Calculations on BaSr3Cu4 (space group P3m1) with r²SCAN+rVV10 yield a shear modulus of 10.2 GPa, a Young's modulus of 26.9 GPa, a Poisson ratio of 0.31, a density of 4.30 g/cm³, a hydrostatic bulk modulus of 23.2 GPa and a universal anisotropy index of 1.7.
With r²SCAN, we obtain for Pt2HfAl (space group P63/mmc) a shear modulus of 80.2 GPa, a Young's modulus of 212 GPa, a Poisson ratio of 0.32, a density of 14.6 g/cm³, a hydrostatic bulk modulus of 200 GPa and a universal anisotropy index of 0.11.
Calculations on Ca2Pd3Ag (space group R-3m) with r²SCAN yield a shear modulus of 37.0 GPa, a Young's modulus of 98.2 GPa, a Poisson ratio of 0.33, a density of 7.22 g/cm³, a hydrostatic bulk modulus of 93.7 GPa and a universal anisotropy index of 0.46.
Calculations on Co2B (space group I4/mcm) with r²SCAN yield a shear modulus of 133 GPa, a Young's modulus of 344 GPa, a Poisson ratio of 0.29, a density of 8.28 g/cm³, a hydrostatic bulk modulus of 278 GPa and a universal anisotropy index of 0.13. Experimentally, it has a density of 8.05 g/cm³ (tetragonal).
With r²SCAN, we obtain for Mg3(AsO4)2 (space group P21/c) a shear modulus of 39.2 GPa, a Young's modulus of 99.6 GPa, a Poisson ratio of 0.27, a density of 3.39 g/cm³, a hydrostatic bulk modulus of 67.3 GPa and a universal anisotropy index of 0.50.
With r²SCAN+U, we obtain for Sr4FePtO8 (space group Cmmm) a shear modulus of 63.5 GPa, a Young's modulus of 162 GPa, a Poisson ratio of 0.27, a density of 6.31 g/cm³, a hydrostatic bulk modulus of 118 GPa and a universal anisotropy index of 0.05.
Calculations on Sc8AsSe4S3 (space group R-3m) with r²SCAN yield a shear modulus of 53.5 GPa, a Young's modulus of 135 GPa, a Poisson ratio of 0.26, a density of 4.53 g/cm³, a hydrostatic bulk modulus of 92.9 GPa and a universal anisotropy index of 1.0.
Calculations on Ba3SrY8Cu4O20 (space group Pm) with r²SCAN yield a shear modulus of 68.6 GPa, a Young's modulus of 176 GPa, a Poisson ratio of 0.28, a density of 6.07 g/cm³, a hydrostatic bulk modulus of 131 GPa and a universal anisotropy index of 0.43.
Calculations on MgZn2MnS4 (space group I-42m) with r²SCAN yield a shear modulus of 25.7 GPa, a Young's modulus of 68.5 GPa, a Poisson ratio of 0.33, a density of 3.36 g/cm³, a hydrostatic bulk modulus of 69.0 GPa and a universal anisotropy index of 0.93.
Calculations on La3Mg2Al7 (space group R-3m) with r²SCAN yield a shear modulus of 51.6 GPa, a Young's modulus of 123 GPa, a Poisson ratio of 0.19, a density of 4.11 g/cm³, a hydrostatic bulk modulus of 66.7 GPa and a universal anisotropy index of 0.02.
With r²SCAN, we obtain for Ni2ZnGe2 (space group P-3m1) a shear modulus of 57.4 GPa, a Young's modulus of 151 GPa, a Poisson ratio of 0.32, a density of 7.95 g/cm³, a hydrostatic bulk modulus of 135 GPa and a universal anisotropy index of 0.38.
Calculations on MgAl2TeS6 (space group C2/c) with r²SCAN yield a shear modulus of 27.6 GPa, a Young's modulus of 70.8 GPa, a Poisson ratio of 0.28, a density of 3.06 g/cm³, a hydrostatic bulk modulus of 53.6 GPa and a universal anisotropy index of 0.25.
Calculations on Hf3Rh2Au3 (space group P-62m) with r²SCAN yield a shear modulus of 65.4 GPa, a Young's modulus of 173 GPa, a Poisson ratio of 0.33, a density of 15.3 g/cm³, a hydrostatic bulk modulus of 165 GPa and a universal anisotropy index of 0.05.
With r²SCAN, we obtain for SrAgAuAl2 (space group Imm2) a shear modulus of 21.2 GPa, a Young's modulus of 57.7 GPa, a Poisson ratio of 0.36, a density of 6.71 g/cm³, a hydrostatic bulk modulus of 68.8 GPa and a universal anisotropy index of 0.97.
Calculations on Ho6CoBi2 (space group P-62m) with r²SCAN+rVV10 yield a shear modulus of 30.3 GPa, a Young's modulus of 78.5 GPa, a Poisson ratio of 0.29, a density of 10.1 g/cm³, a hydrostatic bulk modulus of 63.5 GPa and a universal anisotropy index of 0.91.
With r²SCAN, we obtain for LuRuGe (space group Pnma) a shear modulus of 51.9 GPa, a Young's modulus of 139 GPa, a Poisson ratio of 0.34, a density of 10.8 g/cm³, a hydrostatic bulk modulus of 142 GPa and a universal anisotropy index of 0.45.
With r²SCAN, we obtain for FeCo2 (space group I4/mmm) a shear modulus of 120 GPa, a Young's modulus of 300 GPa, a Poisson ratio of 0.25, a density of 8.55 g/cm³, a hydrostatic bulk modulus of 200 GPa and a universal anisotropy index of 0.53.
Calculations on LuFe6Sn6 (space group P6/mmm) with r²SCAN yield a shear modulus of 64.7 GPa, a Young's modulus of 161 GPa, a Poisson ratio of 0.25, a density of 9.01 g/cm³, a hydrostatic bulk modulus of 105 GPa and a universal anisotropy index of 0.41.
With r²SCAN, we obtain for MgHfZrCu (space group P4mm) a shear modulus of 51.1 GPa, a Young's modulus of 127 GPa, a Poisson ratio of 0.24, a density of 7.54 g/cm³, a hydrostatic bulk modulus of 81.2 GPa and a universal anisotropy index of 0.22.
With r²SCAN, we obtain for Ba2Ir2ZnSn3 (space group Cm) a shear modulus of 26.6 GPa, a Young's modulus of 69.7 GPa, a Poisson ratio of 0.31, a density of 8.63 g/cm³, a hydrostatic bulk modulus of 58.0 GPa and a universal anisotropy index of 1.1.
Calculations on Mg4Ag5Al (space group P4/mmm) with r²SCAN yield a shear modulus of 32.3 GPa, a Young's modulus of 85.0 GPa, a Poisson ratio of 0.32, a density of 6.26 g/cm³, a hydrostatic bulk modulus of 76.9 GPa and a universal anisotropy index of 3.3.
Calculations on BiCu2O4 (space group I41/a) with r²SCAN yield a shear modulus of 48.4 GPa, a Young's modulus of 132 GPa, a Poisson ratio of 0.36, a density of 8.19 g/cm³, a hydrostatic bulk modulus of 153 GPa and a universal anisotropy index of 1.3.
Calculations on YSc3Ag4 (space group P4/mmm) with r²SCAN yield a shear modulus of 32.6 GPa, a Young's modulus of 86.7 GPa, a Poisson ratio of 0.33, a density of 6.52 g/cm³, a hydrostatic bulk modulus of 84.0 GPa and a universal anisotropy index of 0.47.
With r²SCAN, we obtain for LaIr4Zn8 (space group I4/mmm) a shear modulus of 57.6 GPa, a Young's modulus of 152 GPa, a Poisson ratio of 0.32, a density of 11.5 g/cm³, a hydrostatic bulk modulus of 142 GPa and a universal anisotropy index of 1.9.
Calculations on CaIrAsO6 (space group P-31c) with r²SCAN yield a shear modulus of 57.7 GPa, a Young's modulus of 150 GPa, a Poisson ratio of 0.30, a density of 6.08 g/cm³, a hydrostatic bulk modulus of 107 GPa and a universal anisotropy index of 1.0.
With r²SCAN, we obtain for Sc2Pt3CuSi4 (space group P-4m2) a shear modulus of 48.4 GPa, a Young's modulus of 132 GPa, a Poisson ratio of 0.36, a density of 8.91 g/cm³, a hydrostatic bulk modulus of 157 GPa and a universal anisotropy index of 0.42.
With r²SCAN, we obtain for Zr4NiRu3 (space group Pmmm) a shear modulus of 73.0 GPa, a Young's modulus of 192 GPa, a Poisson ratio of 0.32, a density of 8.80 g/cm³, a hydrostatic bulk modulus of 176 GPa and a universal anisotropy index of 0.11.
With r²SCAN, we obtain for YAu2InGa (space group P4/nmm) a shear modulus of 25.6 GPa, a Young's modulus of 70.7 GPa, a Poisson ratio of 0.38, a density of 10.5 g/cm³, a hydrostatic bulk modulus of 98.7 GPa and a universal anisotropy index of 0.11.
With r²SCAN+rVV10, we obtain for InTe (space group P-6m2) a shear modulus of 13.3 GPa, a Young's modulus of 33.5 GPa, a Poisson ratio of 0.26, a density of 5.63 g/cm³, a hydrostatic bulk modulus of 21.2 GPa and a universal anisotropy index of 0.87. In the lab, InTe (I4/mcm) shows a density of 6.29 g/cm³ (298 K) and a bulk modulus of 28.7 GPa (high-pressure diffraction).
Calculations on MgAg2Au2 (space group C2/m) with r²SCAN yield a shear modulus of 32.1 GPa, a Young's modulus of 87.8 GPa, a Poisson ratio of 0.37, a density of 12.1 g/cm³, a hydrostatic bulk modulus of 110 GPa and a universal anisotropy index of 1.1.
With r²SCAN+rVV10, we obtain for Ba2BiSb2 (space group Immm) a shear modulus of 19.3 GPa, a Young's modulus of 49.8 GPa, a Poisson ratio of 0.29, a density of 6.60 g/cm³, a hydrostatic bulk modulus of 39.7 GPa and a universal anisotropy index of 0.67.
Calculations on Pd4Zn2GaGe (space group P4/mmm) with r²SCAN yield a shear modulus of 31.6 GPa, a Young's modulus of 88.8 GPa, a Poisson ratio of 0.41, a density of 10.1 g/cm³, a hydrostatic bulk modulus of 156 GPa and a universal anisotropy index of 3.8.